Formula; Space group; Case; measured; Method; Result
cubic HfMnIr2; Fm-3m; neutral Mn antisite on the Ir site (MnIr), relative to the pure elements, supercell of 32 atoms; -; DFT (PBEsol); defect formation enthalpy ΔHf 1.37 eV
BaAl2O4; P6322; S substituting for O (5-fold site), 1 in 24; BaAl2O4 (P63): optical gap 6.5 eV (roughly, at 10 K, by ultraviolet excitation spectroscopy, on a powder); AM05; "calculated largest spacing between adjacent energy levels near the Fermi level 4.004 eV; calculated electronic gap between occupied and empty levels 4.004 eV"
monoclinic BiTeS(010) slab; C2/m; film 6.4 angstroms in thickness; -; PET-OMAD-S (machine-learned potential); specific surface energy 0.45 J m-2
tetragonal NbVO5(100) slab; P4/nmm; film 6.8 angstroms in thickness; -; DFT (PBEsol); electron affinity χ 5.22 eV